First-principles data

PBE predicts that CsCl-type iron monoaluminide (+1.2% isotropic strain within the (001) plane) has a min. optical phonon freq. at Γ (imag. as negative) of 336.2 cm⁻¹. PBE gives La<sub>4</sub>HfTi<sub>3</sub>O<sub>14</sub> (space group R-3m) ((0001) in-plane biaxial strain of -3.6%, no out-of-plane cell relaxation) a mean nearest-neighbor separation of 2.041 Å, a minimum first-shell distance around O of 1.945 Å and a longest center-to-vertex distance in the O coordination polyhedron of 2.240 Å. SCAN gives Li<sub>2</sub>AgAlN<sub>2</sub> (space group Pmn2<sub>1</sub>) a calculated minimum direct energy gap of 0.704 eV. optB88-vdW gives iron monoxide (FeO) (space group P4<sub>2</sub>/mmc) (remark: not the ground state) an electronic density of states near the Fermi level (within about 0.2 eV) of 0.994 states/eV per atom, a Fermi-surface average of v<sub>F</sub> of 1.626 10⁵ m/s, a spin polarisation in the vicinity of the Fermi level of -68.22 % and a maximum local spin moment of 2.085 μ_B. In experiments on FeO (Fm-3m), the ordered moment is 4.03 μB (for Fe, for the composition Fe₀.₉₉O, at 8 K, by neutron diffraction, on a powder).